DFT results

Rb2O2·2H2O (Immm) by r²SCAN+rVV10 -> formation energy -1.18 eV/atom
PdAl2 (Fm-3m) by r²SCAN+rVV10 -> formation energy -0.61 eV/atom
PdBeSi (F-43m, cubic) by DFT-PBEsol -> formation energy -0.27 eV/atom
MoP2 (P-6m2, hexagonal) by DFT-r2SCAN -> formation energy -0.55 eV/atom
Ta2GeC (P63/mmc, hexagonal) by DFT-r2SCAN -> formation energy -0.54 eV/atom
orthorhombic ZnSb by DFT-r2SCAN -> formation energy -0.07 eV/atom [observed: formation enthalpy = -15.8 kJ/mol (at 298 K, by drop solution calorimetry)]
AgMg2InS4 (Cm, monoclinic) by DFT-r2SCAN -> formation energy -1.09 eV/atom
LaAcO2Te (Cmcm, orthorhombic) by DFT-r2SCAN -> formation energy -3.29 eV/atom
Li2GeTe2 (Cm, monoclinic), spin polarisation off by r²SCAN+rVV10 -> formation energy -0.67 eV/atom
fcc VH2, spin polarisation off by DFT-r2SCAN -> formation energy -0.24 eV/atom
LiPd4InSi (P4/mmm, tetragonal) by DFT-r2SCAN -> formation energy -0.63 eV/atom
Sr3OI4 (P-1, triclinic) by r²SCAN+rVV10 -> formation energy -2.19 eV/atom
GeF2 (C2221, orthorhombic), spin polarisation off by DFT-r2SCAN -> formation energy -2.17 eV/atom [observed: GeF2 (P212121): formation enthalpy = -157.3 kcal/mol (single crystal, 298 K, fluorine bomb calorimetry)]
PbLaSbO6 (P312, trigonal) by DFT-HSE06 -> formation energy -1.87 eV/atom
Lu5Re2C7 (Cmmm) by DFT-r2SCAN -> formation energy -0.55 eV/atom
LiPSe2 (Cc, monoclinic) by DFT-r2SCAN -> formation energy -0.60 eV/atom
Bi4Re2O13 (P21, monoclinic) by vdW-DF-cx -> formation energy -1.50 eV/atom
NaZrCl4 (P2/m, monoclinic) by HSE06+D3 -> formation energy -2.01 eV/atom
VReO6 (P1, triclinic) by DFT-r2SCAN -> formation energy -1.98 eV/atom
GaRhO3 (R-3, rhombohedral) by DFT-r2SCAN -> formation energy -1.43 eV/atom
ordered Mg2.5Hg1.5Ga (P4/mmm, tetragonal) by DFT-r2SCAN -> formation energy -0.18 eV/atom
CsNa2Au3P2 (R-3m) by optB86b-vdW -> formation energy -0.43 eV/atom
NaBO2 (Cmc21, orthorhombic) by r²SCAN+rVV10 -> formation energy -2.41 eV/atom [observed: NaBO2 (R-3c): formation enthalpy = -977 kJ/mol (298 K)]
Pb4Bi2O7 (Fmm2, orthorhombic) by r²SCAN+rVV10 -> formation energy -1.23 eV/atom
ScTiTaO6 (C2/m, monoclinic) by DFT-PBEsol -> formation energy -3.19 eV/atom
Zr2TaCN2 (P-3m1, trigonal) by DFT-r2SCAN -> formation energy -1.35 eV/atom
In2GeP2 (R3m, rhombohedral) by DFT-r2SCAN -> formation energy -0.23 eV/atom
MgHg2Cl2 (P-3m1, trigonal) by r²SCAN+rVV10 -> formation energy -1.27 eV/atom
SrCd2As2 (P-3m1) by DFT-r2SCAN -> formation energy -0.79 eV/atom
K3Au5Cd2 (Cmmm, orthorhombic) by DFT-r2SCAN -> formation energy -0.29 eV/atom
Th2O3Se (P4/nmm, tetragonal) by r²SCAN+rVV10 -> formation energy -3.76 eV/atom
BaHSI (R3m) by r²SCAN+rVV10 -> formation energy -1.45 eV/atom